How well do first-principles methods describe HoCo3B2 (P6/mmm)?

Volume. Calculations give 10.42 Å³/atom with DFT (PBEsol), 10.19 Å³/atom with LDA+U, 10.85 Å³/atom with SevenNet-l3i5 (machine-learned potential), 10.61 Å³/atom with DFT (r2SCAN) and 10.7 Å³/atom with MACE-MPA-0 (machine-learned potential). In the lab it is 10.99 Å³/atom (diffraction).

Net moment. Calculations give 0.828 μB/atom with DFT (r2SCAN), 0.824 μB/atom with HISS, 0.845 μB/atom with MGGAC, 0.639 μB/atom with PBEsol+SOC, 0.667 μB/atom with LDA+U, 0.68 μB/atom with DFT (LDA), 0.678 μB/atom with DFT (PBEsol) and 0.864 μB/atom with hybrid DFT (HSE06). Measurements give 1.627 μB (saturation moment per atom, magnetization at 4.2 K up to 7 T).

Lattice constant c. Calculations give 2.959 Å with DFT (PBEsol). In the lab it is 3.029 Å (298 K).

Lattice constant a. Calculations give 4.929 Å with DFT (PBEsol). In the lab it is 5.014 Å (298 K) and 5.018 Å (298 K).